HSEsol gives MgCd3Si4As8 (P1) a volume of 23.3 Å³/atom.
Boltzmann equation in the hybrid HSE06 gives monoclinic La2(SO4)(SeO3)2 (C2/c) (temperature: 300) a mean lattice thermal conductivity at 300 K by the Boltzmann equation in HSE06 of 0.79 W/(m K), a lattice thermal conductivity in its worst direction at 300 K by the Boltzmann equation in HSE06 of 0.60 W/(m K), a ratio of the best direction's lattice thermal conductivity to the worst's at 300 K by the Boltzmann equation in HSE06 of 1.57, a mean width of the phonons, as a share of their frequency, in HSE06 at 300 K of 7.8 % and a share of the lattice thermal conductivity that is tunnelling between modes in HSE06 at 300 K of 49 %.
HSE06, on the structure from r2SCAN predicts that orthorhombic NaGdTi2O6 (Cmcm) has an electronic permittivity of 5.16.
DFT-HSE06 gives orthorhombic Ag3PTe4 (Pmn2_1) a computed band gap of 0.74 eV.
r2SCAN+D4 predicts that GeSiTe3 (R3m) has a net magnetic moment of 0.00 μB/atom.
DFT-HSE06 predicts that cubic SrLaAlSiO6 (F-43m) has a computed band gap of 5.93 eV.
r2SCAN+rVV10 gives ScBr3 (P63/mcm) (temperature: 300) a lattice thermal conductivity along c at 300 K by the Boltzmann equation in r2SCAN of 7.80 W/(m K).
DFT-r2SCAN gives HfTaMo2 (Fm-3m) a net magnetic moment of 0.00 μB/atom.
DFT-r2SCAN predicts that trigonal AlGe2Si2As (P3m1) has a net magnetic moment of 0.00 μB/atom.
DFT-r2SCAN gives monoclinic CaAgI3 (C2/c) a density of 4.43 g/cm³, an energy above competing phases of 23 meV/atom and a cohesive energy of 2.97 eV/atom.
As measured, CaAl2O4 (P21/c) has a volume of 12.73 Å³/atom (diffraction). DFT-r2SCAN gives calcium ferrite-type CaAl2O4 a volume of 9.4 Å³/atom.
r2SCAN+U predicts that huanzalaite (MgWO4) has a shear modulus of 70 GPa and a Young's modulus of 182 GPa.
DFT-r2SCAN predicts that monoclinic Si2O3Br2 (C2) has a volume of 21.8 Å³/atom.
DFT-r2SCAN gives a tetragonal CoNiGe4(100) slab (P4/mmm) (NSP calculation) a work function of 4.74 eV.
DFT-r2SCAN predicts that LaDyTi2O5S2 (C2/m) has a shear modulus of 60 GPa and a Young's modulus of 154 GPa.
DFT-r2SCAN predicts that a L12 Mg3In(110) slab has a surface energy of 0.71 J/m2.